Volume: calculated and measured

C26H20N2 (C2): calculated: r2SCAN+rVV10 9.18 Å³/atom | expt.: 9.93 Å³/atom (150 K, diffraction)
Li2SnSe3 (Cc): calculated: r2SCANh 25.63 Å³/atom; HSE06 25.76 Å³/atom; optB86b-vdW 25.58 Å³/atom; PBE 26.38 Å³/atom; r2SCAN 25.75 Å³/atom | expt.: 25.08 Å³/atom (173 K, diffraction)
K4CuV5O15Cl (P4): calculated: r2SCAN+U 16.46 Å³/atom; r2SCAN 16.44 Å³/atom | expt.: 16.40 Å³/atom (diffraction)
Rb2Hg2PdCl8 (C2/m): calculated: PBEsol 27.59 Å³/atom; r2SCAN+rVV10 26.84 Å³/atom; PBE 31.63 Å³/atom; PET-MAD-S 1.6 (machine-learned potential) 28.24 Å³/atom; r2SCAN 28.39 Å³/atom | expt.: 27.85 Å³/atom (diffraction)
YBCO (Ba2YCu3O7): calculated: r2SCAN 13.23 Å³/atom; LDA 12.48 Å³/atom; PBEsol 12.93 Å³/atom; SCAN 13.17 Å³/atom; PBE 13.61 Å³/atom | expt.: 13.25 Å³/atom (diffraction); 13.30 Å³/atom (diffraction)
C4H20Cl4CoN2O4 (P-1): calculated: r2SCAN+U+rVV10 9.61 Å³/atom | expt.: 9.86 Å³/atom (100 K, diffraction)
Y3Si2O6Cl5 (C2/m): calculated: r2SCAN 19.41 Å³/atom | expt.: 19.24 Å³/atom (diffraction)
C23H12F3NO6S4 (P-1): calculated: PET-OMat-S+D3(BJ) (machine-learned potential) 11.25 Å³/atom; rVV10 11.12 Å³/atom | expt.: 12.19 Å³/atom (300 K, diffraction)
Dy2Co7B3 (P6/mmm): calculated: PBE 11.57 Å³/atom; r2SCAN 11.44 Å³/atom | expt.: 11.73 Å³/atom (diffraction)
CsCl-type MgPd (Pm-3m): calculated: PBE 16.19 Å³/atom; SevenNet-l3i5 (machine-learned potential) 16.22 Å³/atom; optB86b-vdW 15.73 Å³/atom; r2SCAN 15.7 Å³/atom; WC 15.64 Å³/atom | expt.: 15.19 Å³/atom (diffraction); 15.78 Å³/atom (diffraction)
C5H5CoN2S2 (P21/c): calculated: r2SCAN+rVV10 11.55 Å³/atom | expt.: 12.05 Å³/atom (150 K, diffraction)
Hg3CrO4S2 (P21/c): calculated: r2SCAN 18.74 Å³/atom | expt.: 18.27 Å³/atom (diffraction)